Calculated properties

We ran r²SCAN+D3 on TlSe-type thallium monosulfide and found that its cell volume per atom is 26.0 Å³/atom. As measured, it has a volume of 25.76 Å³/atom (diffraction).

We ran OFR2 on chromic fluoride (space group R-3c) and found that its cell volume per atom is 11.4 Å³/atom.

We ran MS2 on rhombohedral perovskite lanthanum aluminium oxide and found that its cell volume per atom is 10.8 Å³/atom. Experimentally, it has a volume of 10.85 Å³/atom (diffraction).

We ran LAK on CuInTe2 (space group I-42d) and found that its cell volume per atom is 32.3 Å³/atom. Measurements on CuInTe2 (I-42d) find a volume of 29.33 Å³/atom (diffraction).

When Ag2GeS3 (space group Cmc2_1) is calculated with DFT-PBEsol, the cell volume per atom is 21.6 Å³/atom. In experiments on it, the volume is 22.06 Å³/atom (diffraction).

We ran vdW-DF-cx on HgBa2S5 (space group Pnma) and found that its cell volume per atom is 26.7 Å³/atom. Experimentally, it has a volume of 27.67 Å³/atom (293 K, diffraction).

We ran r²SCAN+rVV10 on filled skutterudite Fe4LaSb12 and found that its cell volume per atom is 22.4 Å³/atom.

When NaIn(TeO3)2 (space group Pbca) is calculated with r²SCAN+rVV10, the cell volume per atom is 14.8 Å³/atom. Experimentally, it has a volume of 14.96 Å³/atom (298 K, diffraction).

We ran RPBE on Ba4Ga4SnSe12 (space group P-421c) and found that its cell volume per atom is 31.9 Å³/atom. In experiments on it, the volume is 28.69 Å³/atom (153 K, diffraction).

We ran PBE+D3 on fcc strontium and found that its cell volume per atom is 52.1 Å³/atom. Experiment gives it a volume of 56.32 Å³/atom (diffraction).

When chalcopyrite AgGaSe2 (space group I-42d) is calculated with optB88-vdW, the cell volume per atom is 25.6 Å³/atom. Experiment gives AgGaSe2 (I-42d) a volume of 24.42 Å³/atom (diffraction).

When cubic barium metatitanate is calculated with HSEsol, the cell volume per atom is 12.3 Å³/atom. In experiments on BaTiO3 (Pm-3m), the volume is 13.14 Å³/atom (298 K, diffraction).

We ran optB88-vdW on full-Heusler TiCo2Si and found that its cell volume per atom is 11.8 Å³/atom.

When tetragonal Heusler SnFeRh2 is calculated with AM05, the cell volume per atom is 14.5 Å³/atom.

We ran rev-vdW-DF2 on AlTa4C3 MAX phase and found that its cell volume per atom is 12.8 Å³/atom. Experimentally, it has a volume of 12.64 Å³/atom (293 K, diffraction).

We ran r²SCAN+rVV10 on Ba3GeS5 (space group Pnma) and found that its cell volume per atom is 27.4 Å³/atom. Experiment gives it a volume of 27.49 Å³/atom (296 K, diffraction).

When cyanospinel potassium cadmium cyanide is calculated with DFT (LDA), the cell volume per atom is 22.0 Å³/atom. When it is measured, the volume is 24.06 Å³/atom (diffraction).

We ran AM05 on NdPO4 (space group P21/c) and found that its cell volume per atom is 12.2 Å³/atom. When it is measured, the volume is 12.14 Å³/atom (diffraction).

When Zn2MoO7Se (space group P2_1) is calculated with DFT (LDA), the cell volume per atom is 13.1 Å³/atom. Experimentally, it has a volume of 13.87 Å³/atom (293 K, diffraction).

When SnTiRh2 (space group I4/mmm) is calculated with DFT-PBE, the cell volume per atom is 15.9 Å³/atom.

When trippkeite copper(II) metaarsenite is calculated with LAK, the cell volume per atom is 15.4 Å³/atom. In experiments on it, the volume is 14.69 Å³/atom (diffraction).

When CdI2-type stannic selenide is calculated with revPBE (remark: it relaxed far from the starting structure), the cell volume per atom is 40.4 Å³/atom. Measurements on it find a volume of 25.64 Å³/atom (diffraction).

When In2Eu3P4 (space group Pnnm) is calculated with DFT-PBE, the cell volume per atom is 25.1 Å³/atom. Experimentally, it has a volume of 25.59 Å³/atom (90 K, diffraction).

When forsterite (dimagnesium silicate) (space group Pnma) is calculated with vdW-DF3-opt2, the cell volume per atom is 10.4 Å³/atom. In experiments on it, the volume is 10.37 Å³/atom (diffraction).